spinel cobalt(II) chromite (Fd-3m) | r2SCAN+D3 (remark: D3 may have made this false) | E_form -2.14 eV atom⁻¹ [lab value: formation enthalpy -1430 kJ/mol (298 K, thermochemical tables)]
Y5Pb3 (P63/mcm) | HSE | magnetic moment per atom 0.00 μB/atom